DFT results

A nanosheet of I6 Li2 Pd1 was studied in hybrid DFT (HSE06), where its calculated widest gap near the Fermi level equals 1.463 eV and its calculated gap between filled and empty levels equals 1.463 eV.
In the lab, undoped AsS (P21/c) shows a band gap of 2.4 eV (single crystal, photoconductivity threshold). P substituting for S (site 1 of 2) in AsS (P212121) (1 in 16) was studied in rVV10 (remark: doubtful), where its calculated widest gap near the Fermi level equals 0.520 eV.
Measurements on In2Ge2O7 (C2/m) find a band gap of 4.43 eV. Within evGW0@PBEsol, monoclinic indium germanate is found to have a calculated widest gap near the Fermi level of 3.760 eV and a calculated gap between filled and empty levels of 3.760 eV.
In the lab, undoped GeO2 (hexagonal, quartz type, P3121) shows a band gap of 6.6 eV. Ge-site Na in α-quartz germania (1/9 substitution) was studied in hybrid DFT (HSE06), where its calculated widest gap near the Fermi level equals 2.818 eV, its calculated gap between filled and empty levels equals 2.818 eV, its net spin moment of the cell equals 1 μB and its largest spin moment on one atom equals 0.784 μB.